{"formula": "cubic AlCo₄Nb", "sg": "F4̄3m, #216", "case": "+1.5% axial strain in the [001] direction", "xc": "r²SCAN", "lowest zone-center optical phonon frequency (negative if imaginary) [1/cm]": 25.03}
{"formula": "monoclinic Zn₃MgS₂SeTe", "sg": "Pm, #6", "xc": "HSE", "remark": "doubtful: it includes the strain energy of another functional's geometry", "Zn₄S₂SeTe–Mg₄S₂SeTe mixing energy (Pm endmembers as reference) [meV per atom]": 35.06}
{"formula": "orthorhombic PtPd₂MnO₆", "sg": "Cmmm, #65", "case": "(001) in-plane biaxial strain of +1.5%, no out-of-plane cell relaxation", "xc": "GGA-PBEsol", "near-Fermi-level density of states (DOS, window half-width ≈ 0.2 eV) [states/eV per atom]": 0.430, "near-EF spin polarization [%]": -42.09, "largest local magnetic moment (spin contribution) [μ_B]": 3.377}
{"formula": "BeGeN2", "sg": "I-42d", "xc": "HSE", "conduction-band effective mass [m_0]": 0.36}
{"formula": "trigonal Zn₅Hg₃S₅Se₃", "sg": "P3m1, #156", "case": "+2.4% isotropic strain within the (0001) plane", "xc": "PET-OMAD-S (machine-learned potential)", "lowest zone-center optical phonon frequency (negative if imaginary) [1/cm]": 16.54}
{"formula": "NbVAu8", "sg": "Cmmm", "xc": "r²SCAN", "near-Fermi-level density of states (DOS, window half-width ≈ 0.2 eV) [states/eV per atom]": 0.411, "near-EF spin polarization [%]": -20.75, "largest local magnetic moment (spin contribution) [μ_B]": 1.776}
{"formula": "tetragonal SnGaNaO₄", "sg": "I4̄, #82", "xc": "DD-r2SCANH", "calculated band gap [eV]": 5.82}
{"formula": "monoclinic YAcNa₂TeS₃", "sg": "Pm, #6", "xc": "r²SCAN", "frequency of the highest optical mode at Γ in the computed cell [1/cm]": 257.2, "Na₂AcYS₄–Na₂AcYTe₄ mixing energy (P2/m endmembers as reference) [meV per atom]": 8.936}
{"formula": "monoclinic MoTaNb₂", "sg": "C2/m, #12", "case": "same cell size and shape as Nb₂WMo", "xc": "HSE", "calculated band gap [eV]": 0.00}
{"formula": "trigonal Mn₂HgCd₃Te₆", "sg": "P3m1, #156", "case": "same cell size and shape as Cd₃HgZn₂Te₆", "xc": "HSE", "lowest zone-center optical phonon frequency (negative if imaginary) [1/cm]": 16.93}
{"formula": "chalcopyrite copper aluminum disulfide", "sg": "I4̄2d, #122", "case": "+1.5% isotropic strain within the (110) plane", "expt.": "unstrained CuAlS2 (I-42d): volume 18.57 Å³/atom (diffraction)", "xc": "GGA-PBEsol", "cell volume per atom [Å³ per atom]": 18.4}
{"formula": "cubic CuNi₄Zr", "sg": "F4̄3m, #216", "xc": "MS-B86bl", "heat of formation [eV atom⁻¹]": -0.36}
{"formula": "orthorhombic Co₂MnLu₂", "sg": "Immm, #71", "xc": "r²SCAN", "near-Fermi-level density of states (DOS, window half-width ≈ 0.2 eV) [states/eV per atom]": 0.740, "near-EF spin polarization [%]": -25.21, "largest local magnetic moment (spin contribution) [μ_B]": 3.610}
{"formula": "GaAl2N3", "sg": "P63mc", "xc": "HSE", "cell volume per atom [Å³ per atom]": 10.7}
{"formula": "orthorhombic ordered Mg₀.₅Zn₀.₅Se", "sg": "Pmn2₁, #31", "xc": "HSE", "cell volume per atom [Å³ per atom]": 22.9}
{"formula": "LaScGa2", "sg": "P4/mmm", "case": "+0.5% uniaxial strain along [001]", "xc": "LDA", "near-Fermi-level density of states (DOS, window half-width ≈ 0.2 eV) [states/eV per atom]": 0.593, "mean magnitude of the group velocity on the Fermi surface [10⁵ m/s]": 3.667, "energy relative to the unstrained structure [meV per atom]": 0.134, "stress along the uniaxial loading direction (positive for tension) [GPa]": 0.425}
{"formula": "orthorhombic NiPtFe₄", "sg": "Cmmm, #65", "xc": "LDA", "calculated band gap [eV]": 0.00}
{"formula": "tetragonal HfCoCu₂Se₄", "sg": "I4̄2m, #121", "xc": "SevenNet-l3i5 (machine-learned potential)", "K0 [GPa]": 49}
{"formula": "monoclinic yttrium pyrogermanate", "sg": "C2/m, #12", "case": "(001) in-plane biaxial strain of +2%, no out-of-plane cell relaxation", "xc": "GW (G₀W₀@r2SCAN)", "calculated band gap [eV]": 6.24}
{"formula": "monoclinic aluminum arsenate", "sg": "P2₁, #4", "case": "same cell size and shape as AlPO₄", "xc": "r²SCAN", "remark": "without LO-TO splitting", "highest-frequency Γ mode without LO–TO splitting [1/cm]": 1119}
{"formula": "rhombohedral AlScCu₂O₄", "sg": "R3̄m, #166", "case": "superlattice with 2/2 periodicity", "xc": "r²SCAN", "cell volume per atom [Å³ per atom]": 11.4}
{"formula": "KLi2PS4", "sg": "I-42m", "case": "on the lattice of KLi2AsS4", "xc": "SevenNet-0 (machine-learned potential)", "remark": "without LO-TO splitting", "highest-frequency Γ mode without LO–TO splitting [1/cm]": 441}
{"formula": "orthorhombic Cd₄PbSe₅", "sg": "Imm2, #44", "xc": "GGA-PBEsol", "conduction-band effective mass [m_0]": 0.60}
{"formula": "rhombohedral Ga₅N₄", "sg": "R3̄m, #166", "xc": "r²SCAN", "remark": "doubtful: it includes the strain energy of another functional's geometry", "heat of formation [eV atom⁻¹]": -0.07}